Simulation summary

According to DFT (PBEsol), CrB-type TaB has a lattice parameter a of 3.265 Å, a b of 8.649 Å, a lattice parameter c of 3.145 Å, a crystal density of 14.34 g/cm^3 and an average nearest-neighbour interatomic distance of 2.134 Å. Measurements on it find a = 3.28, b = 8.67, c = 3.15 Å (polycrystal, X-ray diffraction, on the paper's own axes) and a density of 14.29 g/cm³ (CrB type, X-ray).
At the DFT (PBEsol) level, triclinic V₂Cs₂TeSSe₄ (space group No. 1) shows a lattice parameter a of 6.032 Å, a b of 7.274 Å, a lattice parameter c of 7.887 Å, a crystal density of 4.645 g/cm^3 and an average nearest-neighbour interatomic distance of 2.565 Å.